Q: What does r2SCAN give for the lanthanum magnesium niobium oxide La3Mg2NbO9 [P-3m1, No. 164]?
A: The cell volume per atom is 12.5 Å³ per atom.

Task: estimate the r2SCAN result for the Hf-Be compound HfBe2 [I41/amd, No. 141].
Answer: cell volume per atom 13.1 Å³ per atom

Task: estimate the r2SCAN+U result for the lutetium nickel tantalum oxide Lu3Ni2TaO9 [P21/c, No. 14].
Answer: cell volume per atom 11.2 Å³ per atom

Task: estimate the r2SCAN result for the Na-Sn-Bi compound NaSnBi [P63mc, No. 186] (spin-unpolarized).
Answer: cell volume per atom 33.4 Å³ per atom

Q: What does r2SCAN+U give for the potassium copper manganese fluoride K2CuMnF6 [Cmmm, No. 65]?
A: The cell volume per atom is 13.8 Å³ per atom.

Task: estimate the r2SCAN+rVV10 result for NaBeAsO4 [R-3m, No. 166].
Answer: cell volume per atom 12.5 Å³ per atom

Task: estimate the r2SCAN result for ScFeAs [Pnma].
Answer: cell volume per atom 15.9 Å³ per atom

Q: What does r2SCAN give for the hafnium osmium beryllium silicide Hf3Os3Be2Si [P-62m, No. 189]?
A: The cell volume per atom is 14.7 Å³ per atom.

Task: estimate the r2SCAN+rVV10 result for potassium tetrachlorogallate (KGaCl4) [I-4, No. 82].
Answer: cell volume per atom 27.2 Å³ per atom
In experiments on KGaCl4 (P21/c), the volume is 29.23 Å³/atom (297 K, diffraction).

Task: estimate the r2SCAN+rVV10 result for lithium cyanate (LiOCN) [Cm, No. 8].
Answer: cell volume per atom 10.3 Å³ per atom

Q: What does PBE give for the Pr-Zn compound Pr3Zn11 [Immm, No. 71]?
A: The cell volume per atom is 20.4 Å³ per atom.

Q: What does r2SCAN+rVV10 give for the potassium sodium palladium selenide K2Na2PdSe4 [Cmmm, No. 65]?
A: The cell volume per atom is 26.0 Å³ per atom.

Task: estimate the r2SCAN result for the thallium technetium bromide Tl2TcBr6 [Fm-3m, No. 225].
Answer: cell volume per atom 31.1 Å³ per atom

Q: What does r2SCAN+rVV10 give for the potassium platinum iodide K2PtI5 [P4/m, No. 83]?
A: The cell volume per atom is 41.2 Å³ per atom.

Q: What does r2SCAN give for Ta5Ni2Ge3 [P1]?
A: The cell volume per atom is 15.4 Å³ per atom.

Task: estimate the r2SCAN result for copper(II) sulfide (CuS) [R-3m, No. 166].
Answer: cell volume per atom 16.8 Å³ per atom
In experiments on CuS (P63/mmc), the volume is 17.04 Å³/atom (diffraction).

Task: estimate the r2SCAN+rVV10 result for the manganese chromium hafnium nitride Mn2CrHf2N5 [R3m, No. 160].
Answer: cell volume per atom 10.8 Å³ per atom

Q: What does PBE give for the lithium silicide Li3Si [Cm, No. 8]?
A: The cell volume per atom is 15.9 Å³ per atom.

Q: What does r2SCAN give for ordered Zr0.5Ti0.5O2 [I41/amd, No. 141] (spin-unpolarized)?
A: The cell volume per atom is 12.3 Å³ per atom.

Task: estimate the r2SCAN result for the iron oxide Fe5O8 [C2/m, No. 12].
Answer: cell volume per atom 11.2 Å³ per atom

Q: What does r2SCAN give for the magnesium manganese arsenide MgMn3As2 [P4/nmm, No. 129]?
A: The cell volume per atom is 16.6 Å³ per atom.

Q: What does r2SCAN give for the Lu-Sc-Pt-In compound LuScPt2In [P42/mnm, No. 136]?
A: The cell volume per atom is 19.9 Å³ per atom.

Q: What does r2SCAN+U give for the sodium cobalt titanium oxide Na4Co3Ti2O10 [P-1, No. 2]?
A: The cell volume per atom is 10.5 Å³ per atom.

Task: estimate the r2SCAN+D4 result for C2S4F2 [P-1, No. 2].
Answer: cell volume per atom 19.2 Å³ per atom